Calculated properties

## Zn5SSe3Te [Imm2], -1.6% biaxial strain in the (001) plane
r2SCAN results
calculated band gap: 1.43 eV

## δ′-NbN [P6_3/mmc], +2.4% biaxial strain in the (0001) plane, other dimensions held
LDA results
DOS within ~0.2 eV of EF: 0.241 states/eV per atom
avg. Fermi velocity vF: 4.598 10⁵ m/s

## W3MoO12 [P4], +1.5% biaxial strain in the (001) plane
MACE-MPA-0 (machine-learned potential) results
energy relative to the unstrained structure: 4.251 meV atom⁻¹
mean in-plane stress σ∥ (positive = tensile): 4.230 GPa

## PtCoO2 [R-3m]
LAK results
remark: doubtful
DOS within ~0.2 eV of EF: 0.114 states/eV per atom

## InGaS2 [I222]
SevenNet-0 (machine-learned potential) results
lowest optical-branch frequency at the BZ center (negative for an imaginary mode): -74.63 1/cm

## calcite-type GaBO3 [R-3c], +2% biaxial strain in the (10-10) plane
r2SCAN results
calculated minimum vertical band gap: 4.637 eV

## RhCo [Imma]
PBE results
remark: doubtful: it includes the strain energy of another functional's geometry
total energy with respect to the R-3m-ordered phase: 74.75 meV atom⁻¹

## ScGaN2 [P-3m1]
LDA results
mean atomic volume: 10.1 Å^3/atom

## LiHS [Pmc2_1]
HSE06@PBE results
calculated minimum vertical band gap: 4.553 eV

## YFe2 [P6_3/mmc], spins ferromagnetic
PBEsol results
mean atomic volume: 15.2 Å^3/atom

## Pb4Se3Te [P4mm]
SevenNet-0 (machine-learned potential) results
remark: doubtful: it includes the strain energy of another functional's geometry
E_form: -0.53 eV atom⁻¹

## wurtzite SiGe [P63mc], -1.6% biaxial strain in the (0001) plane
HSE06@PBE results
calculated band gap: 0.91 eV
experimental value: Si0.5Ge0.5 (alloy, amorphous): optical gap 1.43 eV (film, hydrogenated a-Si,Ge:H, about 50 at.% Ge, magnetron sputtered, Tauc plot)

## Cd7ZnS4Te4 [R3m], +3% uniaxial strain along [0001]
Stillinger-Weber (force field) results
energy relative to the unstrained structure: 6.019 meV atom⁻¹
σ_uniaxial (tensile > 0): 2.276 GPa

## SrCu2N2 [P2/m]
r2SCAN+D3(BJ) results
DOS within ~0.2 eV of EF: 0.629 states/eV per atom

## SnReS4 [P-6m2]
r2SCAN+rVV10 results
mean atomic volume: 20.3 Å^3/atom

## elpasolite Cs2NaYF6 [Fm-3m]
PBE results
mean atomic volume: 19.4 Å^3/atom

## Ga3As2Sb [P3m1], +2% biaxial strain in the (0001) plane, other dimensions held
PBE results
mean distance to the closest neighbouring atom: 2.541 Å
shortest Sb nearest-neighbour distance: 2.650 Å
maximum distance from Sb to its first-shell neighbors: 2.710 Å

## VW2NbS8 [Pmm2]
PBE results
net magnetic moment μ: 0.11 μB/atom

## Li2TaNbSe6 [P4/m]
SevenNet-l3i5 (machine-learned potential) results
mean atomic volume: 23.9 Å^3/atom

## BaTb2Mn2O7 [C2/m]
PBE+U results
cell parameter a: 5.642 Å
b lattice parameter: 19.99 Å
c lattice constant: 5.577 Å
angle β between the conventional lattice vectors a and c: 90.10 deg
experimental value: a = 5.492, b = 20.149, c = 5.492 Å (diffraction, on the paper's own axes)

## β-brass (CuZn) [Pm-3m], -3.6% biaxial strain in the (110) plane, other dimensions held
revTPSS results
calculated band gap: 0.00 eV
experimental value: unstrained CuZn (Pm-3m): band gap 0 eV (metallic, no gap)

## InB3N2As2 [R3m], at 16 GPa
GFN1-xTB (tight binding) results
mean atomic volume: 11.1 Å^3/atom

## Ge4C [C2/m]
PW91 results
remark: doubtful: it includes the strain energy of another functional's geometry
E_form: 0.39 eV atom⁻¹

## WReS3Te [P3m1], on the lattice of VReS3Te
vdW-DF-C09 results
DOS within ~0.2 eV of EF: 0.459 states/eV per atom
maximum local spin moment: 0.000 Bohr magnetons

## Mg2Sn [Fm-3m], on the lattice of Mg2Pb
r2SCAN results
remark: without LO-TO splitting
maximum zone-center phonon frequency (no LO-TO splitting): 215 1/cm
experimental value: unstrained Mg2Sn (antifluorite, Fm-3m): highest zone-centre phonon 221 cm⁻¹ (ceramic, 300 K, Raman spectroscopy)

## LaAgNi [P-6m2]
LDA results
remark: doubtful: it includes the strain energy of another functional's geometry
E_form: -0.13 eV atom⁻¹

## Zr4Al3 [P6/mmm], -1.2% biaxial strain in the (0001) plane
r2SCAN results
strain along the (0001) plane normal: 0.705 %

## W2Mo2S7Se [P3m1], at 1.5 GPa
GFN1-xTB (tight binding) results
remark: doubtful: it relaxed to a cell whose proportions differ from the given one's by over 8%
mean atomic volume: 17.1 Å^3/atom

## MnPbO3 [R-3c], at 2.5 GPa
PBEsol results
density: 9.307 g cm⁻³
mean distance to the closest neighbouring atom: 2.031 Å
average distance from the Pb site to its 6 nearest neighbors: 2.585 Å

## pre-perovskite PbTiO3 [I4/m]
r2SCAN results
electron effective mass m*: 1.13 m_0

## HfZrO4 [P-4m2], +1.5% biaxial strain in the (100) plane
GW (G0W0@PBE) results
calculated minimum vertical band gap: 5.946 eV

## TiAl [Pnma]
PBE results
E_form: -0.40 eV atom⁻¹
experimental value: TiAl (P4/mmm): formation enthalpy -0.386 eV/atom